Simulation summary

Compound & Space group & Case & expt. & Method & Remark & Result \\
\hline
Mg6SSe5 & #156 & - & - & PET-MAD-S 1.6 (machine-learned potential) & - & elastic modulus C44 15.63 GPa; Poisson's ratio from the Hill-averaged bulk and shear moduli 0.340; longitudinal sound velocity v_l (polycrystalline) 4.839 km s⁻¹; speed of sound (shear waves, polycrystal) 2.382 km s⁻¹; θ_D^el 269.7 K \\
Sr2ScS3F & I4mm & at 3 GPa & - & revPBE & doubtful & reciprocal of the direction-averaged inverse hole effective mass 0.561 m₀ \\
MgZn3O4 & Pm & - & - & MACE-MPA-0 (machine-learned potential) & - & V/N 12.3 Å³ per atom \\
GeSc2S2Te2 & R3m & - & - & rev-vdW-DF2 & - & D_calc 4.347 g/cc; average nearest-neighbor distance 2.623 Å; lattice parameter along the a axis 3.715 Å; unit-cell parameter c 46.21 Å; mean first-shell distance at the Sc site 2.980 Å \\
TiCo2Be & Fm-3m & - & - & SevenNet-0 (machine-learned potential) & - & V/N 10.9 Å³ per atom \\
Bi2FeAlO6 & R3 & +2.4% biaxial strain in the (11-20) plane, other dimensions held & - & revTPSS & doubtful & average electron effective mass 6.07 m₀ \\
zinc-blende SiGe & F-43m & -0.5% biaxial strain in the (001) plane & Si0.5Ge0.5 (diamond-type random alloy, Fd-3m): highest zone-centre phonon = 490 cm⁻¹ (film, 300 K, Raman scattering) & DFT-r2SCAN & without LO-TO splitting & highest phonon wavenumber at q = 0 (without LO–TO splitting) 418 cm-1 \\
CsKTeCl6 & #216 & - & - & DFT-PBEsol & - & average electron effective mass 0.65 m₀ \\
KTlBr2 & #164 & - & - & PBE0 & - & computed band gap 4.85 eV \\
GeSiN2O & #8 & uniaxially strained by +3% along [010] & - & DFT-PBE & - & longest O bond length in the first coordination shell 1.786 Å; mean strain normal to the load axis -0.727 % \\
WCo7 & #25 & - & - & MACE-MPA-0 (machine-learned potential) & - & V/N 11.4 Å³ per atom \\
ordered Ga0.75Al0.25N & #156 & - & - & DFT-PBE & - & B_0 177 GPa \\